Simulation summary

With PBE, we obtain for H4N2Zn (I-42d) an atomic volume of 10.5 Å^3/atom. In the lab, H4N2Zn (I41/acd) shows a volume of 8.73 Å³/atom (diffraction).
With diffusion Monte Carlo on cohesion (with LDA's fixed nodes, against r2SCAN), we obtain for BeCaHP (P3m1) a change in cohesive energy on going from DFT to diffusion QMC of -0.19 eV/atom.
Calculations on Cs2NiSb2 (Pmma) with r2SCAN yield an atomic volume of 41.4 Å^3/atom.
Calculations on AlCl2F (Immm) with an optimally tuned hybrid yield a calculated band gap of 9.11 eV.
Calculations on GeNb2Te4 (P21/c) with r2SCAN+rVV10 yield a formation energy from the elements of -0.55 eV/atom.
Calculations on Cr2O5Ti (Cc) with r2SCAN+U yield a spin polarisation of the current along its most favourable direction of 0.0 %, a max. AM spin splitting of 0.00 eV, a mean altermagnetic spin-splitting energy ⟨ΔE⟩ of 0.000 eV and an altermagnetic (AM) stabilisation energy ΔE = min(E_non-AM) − min(EAM) of -5.4 meV per magnetic atom.
With PBEsol, we obtain for H12Li5Pt2 (R-3m) an atomic volume of 8.9 Å^3/atom.
With r2SCAN, we obtain for CuMnTeI (I212121) an atomic volume of 29.6 Å^3/atom.
Calculations on CuO4S (P-1) with r2SCAN yield a calculated band gap of 1.75 eV.
Calculations on Al19Mn18Si17 (P4mm) with r2SCAN yield a formation energy from the elements of -0.30 eV/atom.
With r2SCAN+U, we obtain for AgF3Fe (Cmcm) a crystal density of 5.75 g cm⁻³ and an energy above the lowest-energy combination of other phases of 125 meV/atom.
Calculations on CCaO3 (Pna21) with HSE06 yield a calculated min. direct gap of 7.08 eV.
Calculations on Li8SiSn (P4/m) with the RPA on formation and cohesion (on PBEsol's orbitals) yield a RPA cohesive energy of 2.22 eV/atom.
Calculations on F6RbTlZn2 (Fm-3m) with HSEsol yield a calculated min. direct gap of 6.09 eV, a crystal density of 6.50 g cm⁻³ and an energy above the lowest-energy combination of other phases of -1 meV/atom.
With PBE, we obtain for HNZr2 (P3m1) a magnetization M of 0.00 μB per atom.
Calculations on C2Lu2Te (C2/m) with r2SCAN yield a formation energy from the elements of -0.82 eV/atom.